With DFT (r2SCAN), we obtain for Mg7S2Se3Te2 (R3m) (+2% biaxial strain in the (0001) plane, other dimensions held) an energy relative to the unstrained cell of 7.173 meV/atom and a mean in-plane stress, positive in tension of 2.029 GPa.

With LDA+SOC, we obtain for Bi2Te3-type In2Te3 (R-3m) (+2.4% uniaxial strain along [0001]) a density of states within about 0.2 eV of the Fermi level of 0.381 states/eV per atom.

With DD-r2SCANH, we obtain for LiZrPtIn (F-43m) a theoretical smallest direct gap of 2.092 eV.

Calculations on ZrZnBi (I4/mmm) with optB88-vdW yield a density of states within about 0.2 eV of the Fermi level of 0.520 states/eV per atom.

Calculations on V5Si (Cmmm) (at 4.5 GPa) with DFT (PBEsol) yield a lowest optical phonon at the zone centre (negative if imaginary) of 141.3 cm⁻¹.

With PET-OMat-S (machine-learned potential), we obtain for SrMg2PtCd (I4mm, No. 107) (remark: without LO-TO splitting) a highest zone-center phonon frequency of 253 cm⁻¹.

With r2SCAN+rVV10, we obtain for Fe3Si (Fm-3m, No. 225) (-3.6% uniaxial strain parallel to [110]) a volume of 11.1 Å³ per atom. Measurements on unstrained Fe3Si (Fm-3m) find a volume of 11.34 Å³/atom (diffraction).

Calculations on MgZn2O3 (I-4m2, No. 119) (P = 6 GPa) with hybrid DFT (HSE06) yield a theoretical band gap of 3.16 eV. As measured, MgZn2O3 (alloy, P63mc) has a band gap of 3.99 eV (film, optical transmission).

With DFT (r2SCAN), we obtain for ordered KTlSe1.5S0.5 (Fmm2, No. 42) a volume of 28.8 Å³ per atom.

Calculations on Zr6ScGa2N3 (C2/m, No. 12) with MACE-MPA-0 (machine-learned potential) yield a lowest optical phonon at the zone centre (negative if imaginary) of 63.45 cm⁻¹.

With DFT (PBEsol), we obtain for TaPtAl (I4mm, No. 107) a formation energy of -0.68 eV per atom.

Calculations on LuMgNO (P4/mmm, No. 123) with optB86b-vdW yield a volume of 11.9 Å³ per atom.